Simulation summary

Y3BiTe2 (C2/m), (100) surface, 12.3 Å film; PBEsol; E_vac − EF: 3.41 eV
FePt2Au (R-3m, rhombohedral); HSE06 (remark: doubtful: the run may have ended in a false, metastable or unconverged electronic or spin state); magnetic moment per atom: 1.01 μB per atom
InAl3N3P (Pm, monoclinic), neutral P on the N site (site 3 of 3), 32-atom supercell; r²SCAN; mean outward displacement of first-shell atoms from the defect site: 0.316 Å; max. displacement of host atoms: 0.333 Å
Cs3KAg2Sb2 (Pm, monoclinic); r2SCAN+D3(BJ)-ATM; calculated largest energy gap near the Fermi level: 1.365 eV; calculated energy gap between occupied and unoccupied states: 1.365 eV
Na2SrO2(11-20) surface (P-3m1, trigonal), d_slab = 7.5 Å; LDA (remark: doubtful: it includes the strain energy of another functional's geometry); surface energy γ: 1.05 J/m^2
HfZr4Zn3 (P4/mmm, tetragonal), Nb on the Zr site (next to 4 Hf, 4 Zn and 4 Zr), substitution level 1/16; HSE03; electronic density of states near the Fermi level (within about 0.4 eV): 0.660 states/eV per atom
Sr2SnTe3 (C2/c, monoclinic); PET-MAD-S 1.6 (machine-learned potential); shear modulus (VRH average): 21.65 GPa; Hill-averaged Young's modulus: 53.48 GPa; largest normal-mode wavenumber at the simulation cell's Brillouin-zone center: 136.5 cm-1; VRH Poisson's ratio: 0.235; longitudinal sound velocity vl (polycrystalline): 3.462 km s⁻¹; isotropic aggregate VS: 2.038 km s⁻¹
Zr3Sn (Cmcm); r²SCAN; volume: 22.3 Å^3/atom [experiment: Zr3Sn (Pm-3n): volume = 22.31 Å³/atom (diffraction)]
Pt2Ni4Al5Ga (Imm2), middle pair; HSE06; electronic density of states near the Fermi level (within about 0.4 eV): 0.301 states/eV per atom
Ge4C (R-3m, rhombohedral); r²SCAN; calculated energy band gap: 0.00 eV
BaRh2In(10-10) surface (R-3m, rhombohedral), d_slab = 8.0 Å; LDA; surface energy γ: 1.44 J/m^2
CoPd3Ni4(100) surface (I4/mmm, tetragonal), d_slab = 3.7 Å; PBEsol+SOC; E_vac − EF: 5.01 eV